Within PBEsol, Ag4 Ba3 La1 (space group P4/mmm) is found to have a volume of 30 Å³/atom. Within LDA, Hg1 Pb2 S5 Sn2 (space group Cm) (+1.5% biaxial strain in the (001) plane) is found to have a computed smallest direct gap of 0.597 eV. Within DD-PBE0, YScO3 (space group Pnma) (+0.5% uniaxial strain along [100]) is found to have an onset of strong absorption (10 per μm) of 6.942 eV, a reflectance at 589 nm of 10.87 %, a refractive index at 589 nm of 1.984, an extinction coefficient at 589 nm of 0.000, a refractive index at 193 nm of 2.497 and an extinction coefficient at 193 nm of 0.000. Within r²SCAN, Ti2Se (space group P63/mmc) is found to have a bulk modulus of 118 GPa. Experiment gives AgScO2 (R-3m) an optical gap of 3.8 eV (powder, diffuse reflectance). delafossite AgScO2 was studied in WC, where its computed band gap equals 2.1 eV. Within r²SCAN, CdTiN2 (space group I-42d) is found to have an elastic Debye temperature of 413.1 K. Fr2NiF6 (space group Fm-3m) (+0.75% biaxial strain in the (001) plane) was studied in PBEsol, where its computed smallest direct gap equals 1.714 eV. Within r²SCAN, YLu5Ru4Ni2 (space group I4/mmm) (at 1.5 GPa) is found to have a change in volume of -1.209 %.